With GGA-PBEsol, we obtain for rhombohedral PdAu (R$\bar{3}$m) (+1.5% biaxial strain in the (0001) plane) a mean atomic volume of 16.0 A^3/atom. Calculations on monoclinic HfNbSn$_2$Te$_8$ (Cm) with PBE+D3(BJ) yield an avg. NN distance at the Te site (3 neighbors) of 2.919 angstrom. Calculations on AgGaTe2 (Ama2) with PET-OMat-S (machine-learned potential) yield a mean atomic volume of 32.1 A^3/atom. Measurements on AgGaTe2 (I-42d) find a volume of 29.51 Å³/atom (diffraction). With GGA-PBE, we obtain for Heusler MnNi2Ge (Fm-3m) an electronic DOS in a window of about ±0.2 eV centered on the Fermi energy of 0.632 states/eV per atom, an avg. Fermi velocity v$_F$ of 4.277 10⁵ m/s, a spin polarisation near the Fermi level of -25.11 % and a maximum local spin moment of 3.772 μ_B. Calculations on CdZnS2 (P3m1) (+1.2% biaxial strain in the (0001) plane) with AM05 yield a mean atomic volume of 22.4 A^3/atom. Calculations on tetragonal Ba$_2$PbHf$_3$O$_9$ (P4/mmm) (at 5 GPa) with HSE06@PBE yield a computed E$_g$ of 5.02 eV. Calculations on rhombohedral Zn$_2$HfSnO$_6$ (R3) (-2.4% biaxial strain in the (11-20) plane) with GGA-PBEsol yield a mean atomic volume of 11.1 A^3/atom. With GGA-PBEsol, we obtain for cubic EuPdCdCu (F$\bar{4}$3m) a D$_{calc}$ of 9.423 g/cm³, an average nearest-neighbor distance of 2.918 angstrom, a length of lattice vector a of 6.740 angstrom and an avg. NN distance at the Cu site (8 neighbors) of 2.918 angstrom. Calculations on monoclinic In$_2$AlPSb$_2$ (C2/m) with PET-MAD-S 1.6 (machine-learned potential) yield a lowest zone-centre optic mode frequency (negative when imaginary) of -202.6 cm⁻¹. With MACE-MPA-0 (machine-learned potential), we obtain for orthorhombic ordered NiGe$_{0.5}$Si$_{0.5}$ (Pmc2$_1$) (+3% uniaxial strain along [001]) an elastic strain energy of 4.098 meV atom⁻¹ and a uniaxial stress (tension positive) of 3.299 GPa. Calculations on tetragonal MoRe$_3$ (I4/mmm) with DFT-LDA (remark: doubtful: it includes the strain energy of another functional's geometry) yield a relative energy E$_{rel}$ (reference: Pmm2 structure) of 1.94 meV atom⁻¹. With r²SCAN, we obtain for tetragonal LaRhGe$_3$ (I4mm) (+3% biaxial strain in the (110) plane) a computed E$_g$ of 0.00 eV. Measurements on unstrained LaRhGe3 (I4mm) find a band gap of 0 eV (a metal, no gap). Calculations on alpha-aluminum orthoarsenate with SevenNet-l3i5 (machine-learned potential) yield a lowest zone-centre optic mode frequency (negative when imaginary) of 44.84 cm⁻¹. Calculations on orthorhombic BaSrHfNbO$_6$ (Pmmm) with MACE-MPA-0 (machine-learned potential) yield a bulk elastic modulus of 156 GPa. Calculations on cubic RuCoCuAl (F$\bar{4}$3m) with MACE-MPA-0 (machine-learned potential) (remark: without LO-TO splitting) yield a highest Γ-point phonon frequency of 296 cm⁻¹. With PBE+U, we obtain for Ba2FeHg2F10 (C2/m) a maximum local spin moment of 3.780 μ_B. Calculations on trigonal In$_3$Al$_3$PAs$_5$ (P3m1) with PBE+D3 (remark: doubtful: it includes the strain energy of another functional's geometry) yield a ΔH$_f$ of -0.34 eV atom⁻¹. With GGA-PBEsol, we obtain for δ′-dititanium nitride (+1% biaxial strain in the (001) plane) an out-of-plane strain normal to (001) of -0.580 %. Calculations on cubic KEuHfNbO$_6$ (F$\bar{4}$3m) with PBE+U yield a maximum local spin moment of 6.729 μ_B. Calculations on hexagonal ordered GaSe$_{0.5}$S$_{0.5}$ (P6$_3$mc) (+2% uniaxial strain along [1-100], other dimensions held) with PBE+D3 yield an effective mass of electrons of 0.14 m0. Calculations on rhombohedral ordered Ga$_{0.5}$In$_{0.5}$P$_{0.5}$Sb$_{0.5}$ (R3m) (+1.6% uniaxial strain along [0001]) with revPBE+D3 yield an elastic strain energy of 2.213 meV atom⁻¹ and a uniaxial stress (tension positive) of 1.638 GPa. Calculations on monoclinic ordered Ge$_{0.5}$Si$_{2.5}$N$_4$ (Pm) (+3.38% shear strain between [001] and [010]) with PBE0@PBE yield a computed smallest direct gap of 6.367 eV. With GGA-PBEsol, we obtain for monoclinic In$_3$Ga$_2$AlP$_6$ (Cm) (+2% uniaxial strain along [100]) an effective mass of electrons of 0.09 m0. With r²SCAN, we obtain for monoclinic vanadium(III) oxyfluoride (P2$_1$) a maximum local spin moment of 1.960 μ_B.